Computed values

Task: estimate the DFT (LDA) result for marcasite FeS2 (#58) (remark: without LO-TO splitting).
Answer: maximum zone-center phonon frequency (no LO-TO splitting) 494 cm⁻¹
In the lab, it shows a highest zone-centre phonon of 455 cm⁻¹ (Raman scattering).

Q: What does DFT-PBEsol give for GeSi2O6 (#5) ((001) in-plane biaxial strain of +0.5%)?
A: The CBM effective mass is 0.52 m0.

Q: What does DFT-PBE give for Ga6NP5 (#21)?
A: The harmonic average of the effective mass of holes over crystal directions is 0.196 m0.

Task: estimate the DFT-PBEsol result for intermetallic Au2AgIn (#25) ([001]–[100] shear strain: +3.6%).
Answer: theoretical bandgap 0.00 eV